Computed values

- greenockite (CdS): DFT-PBE volume 26.2 Å³ per atom [experiment: volume 25.12 Å³/atom (diffraction)]
- In2SiGeO7 (#8), under uniaxial strain of +0.8% in the [001] direction: MACE-MPA-0 (machine-learned potential) volume 13.0 Å³ per atom
- ZrSSe (#186): rev-vdW-DF2 volume 23.9 Å³ per atom
- cubic perovskite TiBaO3, +2.4% biaxial strain parallel to (001): DFT-PBEsol volume 12.9 Å³ per atom [experiment: unstrained TiBaO3 (Pm-3m): volume 13.14 Å³/atom (298 K, diffraction)]
- HfS3 (P21/m), +3% biaxial strain in the (001) plane: SevenNet-l3i5+D3(BJ) (machine-learned potential) volume 20.6 Å³ per atom
- AlOs2V (#225): DFT-PBE volume 13.6 Å³ per atom
- cotunnite (PbCl2) (Pnma), +4.5% biaxial strain in the (001) plane: DFT-PBEsol volume 26.8 Å³ per atom [experiment: unstrained PbCl2 (Pnma): volume 25.91 Å³/atom (diffraction)]
- ordered Mg0.5Zn0.5O (#166), -3% biaxial strain parallel to (0001): SevenNet-0 (machine-learned potential) volume 9.5 Å³ per atom
- GeSi5C6 (P3m1): PET-MAD-S 1.6 (machine-learned potential) volume 10.6 Å³ per atom
- Ti6CN5 (#10), +0.8% biaxial strain parallel to (001): CHGNet 0.3.0 (machine-learned potential) volume 9.7 Å³ per atom
- InGaTe2 (R3m): PBEsol+D3 volume 30.9 Å³ per atom
- ordered Sn0.5Si0.5O2 (#69): MACE-MPA-0 (machine-learned potential) volume 23.3 Å³ per atom
- ZrS2 (#164): r²SCAN+rVV10 volume 22.8 Å³ per atom
- Ge2C (#227): GFN1-xTB (tight binding) volume 15.2 Å³ per atom
- SnAl9V3 (#194): DFT-PBE volume 16.7 Å³ per atom
- Al2Ga2NAs3 (#160): PET-MAD-S 1.6 (machine-learned potential) volume 19.9 Å³ per atom
- AgInBr2 (#160), under 3 GPa pressure: PET-OMat-S (machine-learned potential) (remark: doubtful: it relaxed to a cell whose proportions differ from the given one's by over 8%) volume 31.6 Å³ per atom
- ordered CdSe0.5Te0.5 (#187): MACE-MPA-0 (machine-learned potential) volume 26.4 Å³ per atom
- Ni2AsBr (P-6m2): DFT-PBEsol volume 15.7 Å³ per atom
- Al2Ga4InYN8 (#6), under uniaxial strain of -1.2% in the [100] direction: PET-MAD-S 1.6 (machine-learned potential) volume 12.3 Å³ per atom
- α-Sn2P2O7: PET-OMat-S (machine-learned potential) volume 16.3 Å³ per atom [experiment: Sn2P2O7 (P-1): volume 15.01 Å³/atom (93 K, diffraction)]
- Co3Rh (#25), under uniaxial strain of +3% in the [001] direction: MACE-MPA-0 (machine-learned potential) volume 12.1 Å³ per atom
- BiSbTe3 (#160), under 6 GPa pressure: rev-vdW-DF2 volume 30.4 Å³ per atom
- ordered HfS0.5Se0.5Te (#156): rev-vdW-DF2 volume 26.7 Å³ per atom